Computed values

* tetragonal Ti3SiCN3 [P4mm, no. 99]: SevenNet-l3i5 (machine-learned potential) V/N 9 Å3/atom
* antifluorite Li2Te [Fm-3m], -1.2% uniaxial strain along [111]: DFT (PBE) V/N 23 Å3/atom [observed: unstrained Li2Te (Fm-3m): volume 22.93 Å³/atom (diffraction)]
* rhombohedral ZnTe [R3m, no. 160]: bond-order (force field) V/N 27 Å3/atom [observed: ZnTe (F-43m): volume 28.22 Å³/atom (diffraction)]
* orthorhombic TiMoN2 [Imm2, no. 44]: DFT (r2SCAN) V/N 10 Å3/atom
* wurtzite HgS: PET-OMAD-S (machine-learned potential) V/N 25 Å3/atom [observed: HgS (F-43m): volume 25.05 Å³/atom (diffraction)]
* fluorite-type NiSi2, 10 GPa: DFT (r2SCAN) V/N 12 Å3/atom [observed: NiSi2 (Fm-3m) at ambient pressure: volume 13.17 Å³/atom (diffraction)]
* cubic Rb3AgCl4 [Pm-3m, no. 221]: DFT-LDA V/N 29 Å3/atom
* rhombohedral PbMgSe2 [R-3m, no. 166]: DFT-LDA V/N 24 Å3/atom